DFT results

- AsCd$_{2}$I (P3m1, #156): PET-OMat-S+D3(BJ) (machine-learned potential) formation energy from the elements -0.27 eV atom⁻¹
- chalcopyrite MgSiN2 (I-42d): HSE06@PBE calculated E$_{g}$ (direct) 4.974 eV [observed: MgSiN2 (Pna21): smallest direct gap = 6.35 eV (film, optical transmittance)]
- CaCr2Ga2O7 (C2/c): PBE+U volume 14.4 A^3/atom
- MgO$_{2}$Zn (P3m1, #156), -0.8% uniaxial strain along [0001]: PBE static dielectric constant ε$_{0}$ 7.8
- La$_{2}$SSe$_{2}$ (P$\bar{6}$m2, #187): PBE volume 35.1 A^3/atom
- fcc copper: GFN1-xTB (tight binding) volume 14.0 A^3/atom [observed: volume = 11.81 Å³/atom (diffraction)]
- Co$_{2}$O$_{6}$SbV (Cmcm, #63): PBE+U largest on-site spin moment 2.710 Bohr magnetons
- Ge$_{2}$SSe (R$\bar{3}$m, #166): PBEsol (remark: without LO-TO splitting) top zone-centre optical mode 245 1/cm
- Ba$_{2}$HfO$_{6}$Ti (P4/mmm, #123), at 8 GPa: PBE volume 13.4 A^3/atom
- YTaO$_{4}$ (yttrium tantalate) (P$\bar{4}$m2, #115), at 16 GPa: PBE volume change -7.659 %
- Li$_{2}$MnF$_{6}$ (lithium hexafluoromanganate(IV)) (P$\bar{3}$m1, #164), +2% biaxial strain in the (0001) plane: rSCAN calculated E$_{gap}$ 3.02 eV
- CGeSn$_{2}$ (P$\bar{4}$m2, #115), at 1.5 GPa: r2SCAN wavenumber of the lowest-lying optical phonon at the Brillouin zone centre (negative if imaginary) 76.46 1/cm
- Co$_{3}$Fe$_{4}$Pt (P4/mmm, #123), -2% biaxial strain in the (100) plane: PBE net spin moment 2.13 μB per atom
- AlCuNiRu (P4mm, #99): PBEsol density 8.555 g/cm³, mean nearest-neighbor separation 2.479 Å, length of lattice vector a 2.760 Å, lattice parameter c 6.380 Å, mean bond length between the Ru site and its 14 nearest neighbours 2.713 Å
- w-boron nitride (P6$_{3}$mc, #186): vdW-DF-cx G$_{H}$ 383.2 GPa, E$_{Hill}$ 860.3 GPa, relative energy vs. the P$\bar{6}$m2 polymorph -97.49 meV atom⁻¹, Voigt-Reuss-Hill Poisson ratio ν$_{VRH}$ 0.122, calculated Vickers hardness (empirical relation) 57.87 GPa [observed: Knoop hardness = 33.3 GPa (Knoop microhardness); BN (cubic, F-43m): shear modulus = 409 GPa, Poisson's ratio = 0.12; BN (α, P63/mmc): Young's modulus = 84.83 GPa (ceramic, 298 K, hot-pressed, parallel to pressing direction)]
- TiNbSi2 (Pmmm), +3% uniaxial strain along [010]: LDA average DOS within approximately ±0.2 eV of the Fermi level 0.611 states/eV per atom, ⟨v$_{F}$⟩ 4.398 10⁵ m/s, energy relative to the unstrained structure 4.816 meV atom⁻¹, uniaxial stress σ (positive in tension) 3.180 GPa
- GeSi$_{4}$Sn$_{5}$ (R3m, #160), +2% biaxial strain in the (11-20) plane, other dimensions held: PET-MAD-S 1.6 (machine-learned potential) energy relative to the unstrained structure 8.712 meV atom⁻¹, average in-plane stress (σ$_{xx}$ + σ$_{yy}$)/2 (tensile > 0) 2.446 GPa
- CuIn4 (I4/mmm), +3% uniaxial strain along [001], other dimensions held: PBE (remark: doubtful) energy relative to the unstrained structure 2.110 meV atom⁻¹
- CdZn2Te3 (P3m1): PET-OMAD-S (machine-learned potential) C$_{44}$ 17.07 GPa, Voigt-Reuss-Hill Poisson ratio ν$_{VRH}$ 0.311, polycrystalline longitudinal sound velocity 3.500 km s⁻¹, polycrystalline transverse sound velocity 1.833 km s⁻¹, θ$_{D}$^el 196.4 K
- Ba$_{2}$O$_{6}$TiZr (P4/mmm, #123), +1% uniaxial strain along [001]: r²SCAN+rVV10 calculated E$_{g}$ (direct) 2.400 eV
- Pb$_{4}$S$_{3}$Se (Imm2, #44): PBE calculated E$_{gap}$ 0.93 eV
- tetragonal perovskite SRO (I4/mcm, #140), +0.8% biaxial strain in the (001) plane: PBEsol (001) out-of-plane strain -0.642 %
- orthorhombic tridymite (SiO2) (C2221), +1% uniaxial strain along [001]: PBE maximum distance from Si to its first-shell neighbors 1.624 Å
- O$_{6}$Si$_{2}$Zr (Immm, #71): LDA calculated E$_{g}$ (direct) 2.111 eV